Calculated properties

SnGeSi2O8 (Pmmm), +1.5% uniaxial strain along [010] / revPBE+D3(BJ) / volume per atom 9.5 Å³ per atom
Sn3N4 (I-43d) / MACE-MPA-0 (machine-learned potential) (remark: without LO-TO splitting) / highest-frequency Γ mode without LO–TO splitting 655 1/cm
Mo4 S1 Se7 (Pm), ε_[100] = -1%, uniaxial / vdW-DF-cx / calculated electronic band gap 0.86 eV
rock salt InN / LAK / volume per atom 13.0 Å³ per atom; vs measured: InN (P63mc): volume = 15.39 Å³/atom (diffraction)